{"compound": "In2AsP", "space_group": "P-4m2, No. 115", "system": "+1% uniaxial strain parallel to [001]", "method": "GFN1-xTB (tight binding)", "lowest optical phonon at the zone centre (negative if imaginary) [cm⁻¹]": 34.31}
{"compound": "CdZn2In2O6", "space_group": "R3m, No. 160", "system": "biaxially strained by +1.6% in the (11-20) plane, cell otherwise fixed", "method": "SevenNet-l3i5 (machine-learned potential)", "energy relative to the unstrained cell [meV/atom]": 5.848, "mean in-plane stress, positive in tension [GPa]": 4.037}
{"compound": "GeSi4C5", "space_group": "P3m1", "method": "MACE-MPA-0 (machine-learned potential)", "remark": "without LO-TO splitting", "highest zone-center phonon frequency [cm⁻¹]": 845}
{"compound": "NaLiClI", "space_group": "R3m, No. 160", "method": "LDA", "computed band gap [eV]": 3.11}
{"compound": "tetragonal LaC2", "space_group": "I4/mmm", "method": "PBE", "elastic constant C13 [GPa]": 25.04, "elastic constant C33 [GPa]": 342.2, "elastic constant C44 [GPa]": 11.84}
{"compound": "kesterite Cu2ZnGeSe4", "system": "-4.5% (100) biaxial strain", "method": "r2SCAN", "computed smallest direct gap [eV]": 0.380, "lab value": "unstrained Cu2ZnGeSe4 (I-4): band gap = 1.38 eV (powder, diffuse reflectance)"}
{"compound": "In6Sb5N", "space_group": "P31m, No. 157", "method": "MACE-MPA-0 (machine-learned potential)", "remark": "without LO-TO splitting", "highest zone-center phonon frequency [cm⁻¹]": 393}
{"compound": "NbWS4", "system": "freestanding sheet", "method": "GFN1-xTB (tight binding)", "density of states within about 0.2 eV of the Fermi level [states/eV per atom]": 0.781}
{"compound": "InB5N4P2", "space_group": "P3m1, No. 156", "method": "PBE+D3(BJ)", "formation energy [eV per atom]": 0.08}
{"compound": "tetragonal Mo5Si3", "space_group": "I4/mcm", "system": "+4.5% biaxial strain in the (110) plane, other dimensions held", "method": "PBEsol", "density of states within about 0.4 eV of the Fermi level [states/eV per atom]": 0.727, "energy relative to the unstrained cell [meV/atom]": 92.26, "mean in-plane stress, positive in tension [GPa]": 21.04}
{"compound": "Ca2SrP2O8", "space_group": "R-3m, No. 166", "system": "+3.6% uniaxial strain parallel to [0001]", "method": "vdW-DF-cx", "mean electron effective mass [electron masses]": 1.63}
{"compound": "SrZn2", "space_group": "Fd-3m, No. 227", "method": "PBEsol", "volume [Å³ per atom]": 21.6, "lab value": "SrZn2 (Imma): volume = 24.28 Å³/atom (diffraction)"}